Simulation summary

[PBEsol] MgAl2O4 (space group Cmcm), P substituting for Mg, 25% P: net magnetic moment of the simulation cell (spin only) = 1 Bohr magnetons, largest single-site spin moment (m_max) = 0.259 Bohr magnetons
[HSE06] Ca₅MgS₆ (calcium magnesium sulfide) (space group No. 12) (remark: doubtful: it includes the strain energy of another functional's geometry): heat of formation = -2.15 eV per atom
[rMS-RPBEl] WCoGe₂Si₂ (space group No. 123): density of states within about 0.4 eV of the Fermi energy = 0.319 states/eV per atom
[PBEsol] B19 TiPt (space group Pmma), (110) surface, 4.7 Å film: work function φ = 4.76 eV
[HSE06] In₂Ga₃AlAs₆ (indium gallium aluminum arsenide) (space group No. 25): lattice parameter a = 4.113 Å, lattice parameter b = 12.35 Å, lattice parameter c = 5.830 Å
[HSE06] HInO₂ (space group No. 198), neutral In vacancy, 64 atoms/cell: calculated largest spacing between adjacent energy levels near the Fermi level = 2.824 eV, calculated energy gap between occupied and unoccupied states = 2.824 eV, net magnetic moment of the simulation cell (spin only) = 3 Bohr magnetons, largest single-site spin moment (m_max) = 0.814 Bohr magnetons; vs measured: undoped HInO2 (phase not stated): band gap 3.7 eV
[HSE06] hexagonal lithium peroxide, Cu dopant on a Li site (site 2 of 2), substituted fraction x = 1/16 (remark: doubtful: a hybrid seldom loses a moment, so this one has probably kept a false state from its start): calculated largest spacing between adjacent energy levels near the Fermi level = 2.199 eV, calculated energy gap between occupied and unoccupied states = 0.000 eV, net magnetic moment of the simulation cell (spin only) = 0.002 Bohr magnetons, largest single-site spin moment (m_max) = 0.118 Bohr magnetons; vs measured: undoped LiO (P63/mmc): optical gap 3.0 eV (powder, 295 K, UV/Vis diffuse reflectance)
[PBEsol] K₃NaAu₂Sb₂ (potassium sodium gold antimonide) (space group No. 6), Pb dopant on an Au site, substituted fraction x = 1/8 (remark: doubtful): ΔE_sub = 0.99 eV
[DSH] Cd₂HgZnTe₄ (cadmium mercury zinc telluride) (space group No. 6), neutral Te vacancy (next to 3 Cd and 1 Zn), 32 atoms/cell: calculated largest spacing between adjacent energy levels near the Fermi level = 1.792 eV, calculated energy gap between occupied and unoccupied states = 1.792 eV
[rVV10] Hf₂Zr₂SSe₇ (space group No. 156), neutral Hf self-interstitial, 48-site supercell, all Δμ = 0 relative to the elemental phases: defect formation energy = -0.62 eV
[SevenNet-0 (machine-learned potential)] IrCo2Cu2Al5 (space group C2/m), (010) surface, 4.0 Å film: surface energy σ = 1.53 J m-2
[HSE06] Th3P4-type La₃Te₄, S dopant on a Te site, substituted fraction x = 1/16: density of states within about 0.4 eV of the Fermi energy = 0.608 states/eV per atom
[HSE06] orthorhombic perovskite ytterbium chromite: calculated largest spacing between adjacent energy levels near the Fermi level = 3.609 eV, calculated energy gap between occupied and unoccupied states = 3.609 eV, largest single-site spin moment (m_max) = 2.415 Bohr magnetons; vs measured: ordered moment 2.8 μB (for Cr, 4.2 K)
[r2SCAN] intermetallic Ba₅SrMg₄ (space group No. 123), Y dopant on a Ba site (4-fold site), substituted fraction x = 1/20: density of states within about 0.4 eV of the Fermi energy = 1.018 states/eV per atom
[BLYP] Hf₄SiP(101) surface (space group No. 124), 8.1-Å-thick slab: work function φ = 2.77 eV
[r2SCAN] intermetallic Ti₂V₄W₃(0001) surface (space group No. 164), 8.0-Å-thick slab: calculated band gap = 0.00 eV
[PBEsol] RaSrBr₄ (radium strontium bromide) (space group No. 166), neutral Ra vacancy, 24 atoms/cell (remark: doubtful): net magnetic moment of the simulation cell (spin only) = 0.449 Bohr magnetons, largest single-site spin moment (m_max) = 0.052 Bohr magnetons
[LDA] CsCu4S3 (space group P4/mmm), Ni substituting for Cu, 1 in 16 (remark: doubtful: it includes the strain energy of another functional's geometry): ΔE_sub = 0.07 eV
[rVV10] TaV2SnS8 (space group P2/m), In substituting for V (site 2 of 2), 1 in 4: ΔE_sub = 1.59 eV
[HSE06] intermetallic Au₇Cu₂(10-10) surface (space group No. 189), 6.7-Å-thick slab (remark: doubtful: it includes the strain energy of another functional's geometry): surface energy σ = 1.04 J m-2
[r2SCAN] lithium indium diphosphate (space group No. 4), Mg dopant on a Li site, substituted fraction x = 1/6 (remark: doubtful: the cell isn't fully relaxed): ΔE_sub = 1.38 eV
[PBEsol] Hf2ZrCo (space group Cmc21): heat of formation = -0.23 eV per atom
[r2SCAN] Rb2ReBr6 (space group Fm-3m), (111) surface, 12.1 Å film (remark: not the ground state): net magnetization = 0.33 μB per atom
[optPBE-vdW] intermetallic Hf₂Ru(101) surface (space group No. 123), 12.3-Å-thick slab: density of states within about 0.2 eV of the Fermi energy = 0.843 states/eV per atom